DFT results

Compound & Symmetry & System & Theory & Remark & Calculated bandgap [eV] & expt. \\
\hline
(110) Pd3CoFe2 surface & P4/mmm & 3.7 Å film & r²SCAN & - & 0.00 & - \\
SnSrS2F & P4/nmm & - & HSE06 & - & 0.00 & - \\
(110) PdPtFe3Mn surface & Pmm2 & 8.5 Å film & HSE06 & - & 0.00 & - \\
FeMn2As & F-43m & - & GGA-PBEsol & - & 0.00 & - \\
Co5Pd & P-3m1 & (10-10) surface, 6.6 Å film & HSE06 & - & 0.00 & - \\
MgGa5 & C2/m & (010) surface, 8.0 Å film & HSE06 & - & 0.00 & - \\
(110) Al2Pd8Sb surface & C2/m & 11.6 Å film & HSE06 & - & 0.00 & - \\
Pt4YGe & - & slab cut parallel to the (001) plane, about 14 Å thick (on the ordered crystal's own axes), with La for the outermost Y & HISS & - & 0.00 & - \\
(010) SnGaAu3 surface & P21/m & 8.4 Å film & HSE12s+SOC & - & 0.00 & - \\
(010) Ga2Ca3Ge4 surface & C2/m & 4.1 Å film & GGA-PBEsol & doubtful: the gap is so narrow that the bands may be crossed or inverted & 0.02 & - \\
ZrTe3 & P21/m & free-standing 2D crystal, 3 layers & HISS & - & 0.00 & bulk ZrTe3 (monoclinic, P21/m): band gap 0 eV (a metal, no gap) \\
Ba4GaO & Pmn21 & - & HSE12s & - & 0.00 & - \\
(11-20) AgCo surface & P3m1 & 4.0 Å film & r²SCAN & - & 0.00 & - \\
PdNb8 & I4/mmm & - & WC & - & 0.00 & - \\
NiCoFe3 & - & slab cut parallel to the (11-20) plane, about 7 Å thick, with Al for the outermost Fe & HSE06 & - & 0.00 & - \\
(001) W6Ta5Hf surface & Immm & 6.8 Å film & HSE06 & - & 0.00 & - \\
Hf2N2O & P21/m & - & HISS & - & 2.88 & - \\
MgTi2C & R3m & (11-20) surface, 6.1 Å film & HSE06 & - & 0.00 & - \\
Al6PtBa & P4/mmm & - & WC & - & 0.00 & - \\
(001) FeSeS surface & P213 & 8.3 Å film & HSE06 & - & 2.46 & - \\
Ru2WTi3 & - & slab cut parallel to the (110) plane, about 9 Å thick, with Pt for the outermost Ru & GGA-PBEsol & - & 0.00 & - \\
AgHfSc & Pnma & - & HSE06 & - & 0.00 & - \\
NiAgCu4Al2 & R3m & (11-20) surface, 4.1 Å film & SG4 & - & 0.00 & - \\
AuAgB2O4 & C2 & - & DD-r2SCANH & - & 4.64 & - \\
(001) InTa4 surface & I4/m & 3.5 Å film & HSE06 & - & 0.00 & - \\
InZnY2 & P4/mmm & - & HSE06 & - & 0.00 & - \\
Sn2Si7C3 & Cm & - & HSE06 & - & 0.00 & - \\
ZnHf2N & - & slab cut parallel to the (11-20) plane, about 10 Å thick (on the ordered crystal's own axes), with Mg for the outermost Zn & HSE06 & - & 0.00 & - \\
(11-20) CrCuS2 surface & R3m & 5.2 Å film & AM05 & - & 0.00 & CrCuS2 (R3m): band gap 0.83 eV (nanostructure, UV-vis-NIR absorption) \\
GaGe2Bi & I-42d & - & HSE06 & - & 0.00 & - \\
WC-type HfS & P-6m2 & (11-20) surface, 11.7 Å film & HSE06 & - & 0.00 & - \\
Ba2SiO2S2 & P21/m & - & HSE12s & - & 4.49 & - \\